Within RPBE, hexagonal GaP is found to have an elastic modulus C33 of 159.7 GPa, an elastic modulus C44 of 39.06 GPa, a ν_VRH of 0.228, an empirical Vickers hardness estimate of 7.183 GPa, a polycrystalline longitudinal sound velocity of 5.927 km/s and a transverse acoustic velocity vT in polycrystalline form of 3.521 km/s. When GaP (F-43m) is measured, the Poisson's ratio is 0.31 (single crystal), the Knoop hardness is 9.5 GPa, the longitudinal speed of sound is 6.32 km/s (298 K) and the transverse speed of sound is 3.75 km/s.
YScAlN3 [P3m1] was studied in PBE, where its elastic modulus C33 equals 412.5 GPa, its elastic modulus C44 equals 115.0 GPa and its harmonic average of the effective mass of holes over crystal directions equals 0.423 m_e.
Lu2O3 [P-4m2] was studied in r2SCAN, where its elastic modulus C33 equals 239.8 GPa, its elastic modulus C44 equals 24.87 GPa, its ν_VRH equals 0.330, its polycrystalline longitudinal sound velocity equals 4.623 km/s, its transverse acoustic velocity vT in polycrystalline form equals 2.331 km/s and its ΘD (elastic) equals 318.1 K. Measurements on Lu2O3 (Ia-3) find a Poisson's ratio of 0.3 (ceramic). Measurements on Lu2O3 (Mn2O3 type, Ia-3) find a longitudinal speed of sound of 5.073 km/s (polycrystal, 293 K, 96% dense, resonance), a transverse speed of sound of 2.772 km/s (polycrystal, 293 K, 96% dense, resonance) and a Debye temperature of 376.1 K (polycrystal, 293 K, from elastic constants, 96% dense).
Cd3Se2Te [P-3m1] was studied in PBE, where its elastic modulus C33 equals 86.11 GPa, its elastic modulus C44 equals 27.65 GPa, its ν_VRH equals 0.315, its polycrystalline longitudinal sound velocity equals 3.574 km/s, its transverse acoustic velocity vT in polycrystalline form equals 1.857 km/s and its ΘD (elastic) equals 210.7 K.
Within rev-vdW-DF2, WReTe4 [P-6m2] is found to have an elastic modulus C33 of 46.84 GPa, an elastic modulus C44 of 20.93 GPa and a ν_VRH of 0.260.
Within PBEsol, BaBr2 [P-62m] (at the lattice parameters of BaCl2) is found to have an elastic modulus C33 of 74.03 GPa and an elastic modulus C44 of 26.58 GPa.
Ti2AlN3 [P63mc] was studied in PBE, where its elastic modulus C33 equals 287.9 GPa and its elastic modulus C44 equals 72.93 GPa.
chalcopyrite AgGaSe2 was studied in LDA, where its elastic modulus C33 equals 78.42 GPa, its elastic modulus C44 equals 26.29 GPa, its ν_VRH equals 0.361, its polycrystalline longitudinal sound velocity equals 4.005 km/s, its transverse acoustic velocity vT in polycrystalline form equals 1.868 km/s and its ΘD (elastic) equals 217.8 K. In experiments on AgGaSe2 (I-42d), the C33 is 70.7 GPa (inelastic neutron scattering), the C44 is 21.2 GPa (inelastic neutron scattering) and the Debye temperature is 156 K (chalcopyrite).
Within PBE, 4H-SiC (starting from the P63mc structure) is found to have an elastic modulus C33 of 531.1 GPa and an elastic modulus C44 of 156.3 GPa. Experimentally, it has a C33 of 547 GPa (4H, single crystal, Brillouin scattering) and a C44 of 163 GPa (4H, 300 K).
LiCuIBr [P3m1] was studied in PBE+U+SOC, where its elastic modulus C33 equals 35.14 GPa and its elastic modulus C44 equals 6.60 GPa.
Within LDA, CuAu-ordered Ga2PAs is found to have an elastic modulus C33 of 129.5 GPa, an elastic modulus C44 of 63.94 GPa, a ν_VRH of 0.241, an empirical Vickers hardness estimate of 7.687 GPa, a polycrystalline longitudinal sound velocity of 5.539 km/s and a transverse acoustic velocity vT in polycrystalline form of 3.233 km/s.
Mg2TeSe [P-6m2] was studied in PBE, where its elastic modulus C33 equals 110.2 GPa, its elastic modulus C44 equals 17.58 GPa, its ν_VRH equals 0.305, its polycrystalline longitudinal sound velocity equals 4.333 km/s, its transverse acoustic velocity vT in polycrystalline form equals 2.295 km/s and its ΘD (elastic) equals 265.4 K.
GeSi4C5 [P3m1] (at the lattice parameters of SnSi4C5) was studied in PBE, where its elastic modulus C33 equals 416.4 GPa and its elastic modulus C44 equals 140.0 GPa.
Within vdW-DF-cx, α-GeTe [R3m] is found to have an elastic modulus C33 of 75.03 GPa, an elastic modulus C44 of 55.17 GPa, a ν_VRH of 0.219, a polycrystalline longitudinal sound velocity of 4.189 km/s, a transverse acoustic velocity vT in polycrystalline form of 2.513 km/s and a ΘD (elastic) of 273.4 K. When it is measured, the Poisson's ratio is 0.27 (resonant ultrasound spectroscopy at room temperature), the longitudinal speed of sound is 3437 m/s, the transverse speed of sound is 1.74 km/s (polycrystal, 300 K, resonant ultrasound) and the Debye temperature is 205 K (trigonal, distorted NaCl, calorimetric, 3-D Debye fit to heat capacity, 50 K to room temperature).
Ba3Zr2O7 [I4/mmm] was studied in PBE, where its elastic modulus C33 equals 205.0 GPa, its elastic modulus C44 equals 53.17 GPa, its ν_VRH equals 0.268, its polycrystalline longitudinal sound velocity equals 5.875 km/s, its transverse acoustic velocity vT in polycrystalline form equals 3.309 km/s and its ΘD (elastic) equals 431.9 K.
Within PBE+D3(BJ), InTe [P63/mmc] is found to have an elastic modulus C33 of 35.23 GPa, an elastic modulus C44 of 8.84 GPa and a ν_VRH of 0.265.